Calculated properties

1. MgCrO4 (space group I-4, tetragonal): r2SCAN+U volume 22.9 A^3/atom [experimental value: MgCrO4 (Cmcm): volume = 11.78 Å³/atom (diffraction)]